Simulation summary

[PBE+D3(BJ)] ordered W₀.₇₅Mo₀.₂₅S₂ (P-6m2), +2.4% uniaxial strain along [0001]: calculated smallest direct gap = 1.516 eV [observed: W0.75Mo0.25S2 (alloy, P63/mmc): optical gap = 1.9 eV (1 layer, reflectance contrast at room temperature)]
[r2SCAN meta-GGA] SnRu₂SrO₆ (P4/mmm), at 8 GPa: density of states within about 0.2 eV of the Fermi level = 0.851 states/eV per atom
[DFT (PBE)] NiPt₂Co (Cm) (remark: doubtful: it includes the strain energy of another functional's geometry): formation energy = -0.06 eV/atom
[DFT (PBEsol)] TaHfSi₄ (F222): calculated band gap = 0.00 eV
[rev-vdW-DF2] Zn₅Sn₃Se₇Te (Pm): mean distance from the Zn site to its first shell of neighbours = 2.555 Å
[DFT (PBE)] ordered Mg₀.₈₇₅Zn₀.₁₂₅O (P2/m), at 4.5 GPa: longest distance from Mg to its first shell of neighbours = 2.116 Å, change in volume = -2.724 %
[DFT (PBE)] ordered In₀.₅Ga₀.₅P (R3m), on the lattice of InGaAs2: mean distance to the nearest neighbour = 2.532 Å, mean distance from the P site to its 4 nearest neighbours = 2.590 Å
[DFT (PBEsol)] TaNbN (P4/nmm), -1% biaxial strain in the (110) plane: density of states within about 0.2 eV of the Fermi level = 0.512 states/eV per atom, energy relative to the unstrained cell = 4.415 meV/atom, mean in-plane stress, positive in tension = -5.572 GPa
[DFT (PBEsol)] MgMoO3 (Cmcm): calculated band gap = 0.00 eV
[r2SCAN meta-GGA] VMo₃Te₈ (P-6m2), +3% biaxial strain in the (0001) plane: largest spin moment on one atom = 1.377 μB
[r2SCAN meta-GGA] LaTaO4 (P2/c), -0.5% uniaxial strain along [001]: lowest optical phonon at the zone centre (negative if imaginary) = 101.7 cm⁻¹
[PET-OMAD-S (machine-learned potential)] 2H-GaAs, -1.5% biaxial strain in the (0001) plane: lowest optical phonon at the zone centre (negative if imaginary) = 51.11 cm⁻¹